DFT results

r²SCAN run on Ag10InSn (C2/m), +3% biaxial strain in the (001) plane finished: volume = 18 Å³ per atom
r²SCAN run on Y3RuZn2 (P4/mmm) finished: electrical resistivity at 300 K = 33 micro-ohm cm
GGA-PBEsol run on HfSiC2 (P3m1) finished: Debye temperature from elastic wave velocities = 410.5 K
PET-MAD-S 1.6 (machine-learned potential) run on Ba4Po3S (Pm-3m) finished: lowest optical-branch frequency at the BZ center (negative for an imaginary mode) = -41.00 cm^-1
GGA-PBEsol run on BeCaSSe (P3m1) (remark: without LO-TO splitting) finished: top zone-centre optical mode = 512 cm^-1
HISS run on ScBr2I (P63/mmc), on the lattice of TlBr2I (remark: doubtful: the gap is so narrow that the bands may be crossed or inverted) finished: calculated Eg (direct) = 0.179 eV
WC run on CsZnAs (P6_3/mmc) finished: CBM effective mass = 0.04 m_0
r²SCAN run on ScAgSSe (R-3m) finished: mh* (harmonic average over directions) = 0.896 m_0
r2SCAN0 run on Cd2Mg3ZnS6 (P1) finished: volume = 23 Å³ per atom
r²SCAN run on PtSe2 (platinum diselenide) (Fd-3m), on the lattice of PtS2 finished: calculated band gap = 0.5 eV [measured: PtSe2 (1T, P-3m1): band gap 0.62 eV (film, bilayer, scanning tunneling spectroscopy)]
BLYP run on Sc3Ni2Hg (P4/mmm), on the lattice of Sc3Ni2Zn finished: N(E) within ~0.2 eV of EF = 0.753 states/eV per atom
mBEEF run on LaAgPt2Al2 (Cccm) (remark: doubtful) finished: N(E) within ~0.4 eV of EF = 0.501 states/eV per atom
r²SCAN run on Hf3TaO (Pm-3m), +3% uniaxial strain along [110] finished: ρ_calc = 13.75 g/cm3, average nearest-neighbor distance ⟨dNN⟩ = 2.401 angstrom, distance from hafnium to the closest atom in its first coordination shell = 2.183 angstrom, first-shell Hf bond distance (max.) = 2.251 angstrom, average lateral strain = -0.797 %
DFT-LDA run on MoSi2-type Au2Al (I4/mmm), -0.5% biaxial strain in the (001) plane finished: lowest optical-branch frequency at the BZ center (negative for an imaginary mode) = 103.1 cm^-1
HSE run on 2-manganese tetraphosphide (P-1), +2% biaxial strain in the (010) plane finished: lattice constant a = 5.172 angstrom, unit cell dimension b = 5.770 angstrom, unit cell dimension c = 5.930 angstrom, ρ_calc = 4.025 g/cm3, average nearest-neighbor distance ⟨dNN⟩ = 2.216 angstrom, distance from phosphorus to the closest atom in its first coordination shell = 2.200 angstrom [measured: MnP4 (P-1): a = 5.861, b = 5.104, c = 5.836 Å (diffraction, on the paper's own axes); unstrained MnP4 (triclinic 2-layer (2L), P-1): density 4.065 g/cm³ (298 K, X-ray density)]
r2SCAN+SOC run on CdBeZn2S4 (R3m), on the lattice of MgBeZn2S4 finished: calculated Eg (direct) = 2.435 eV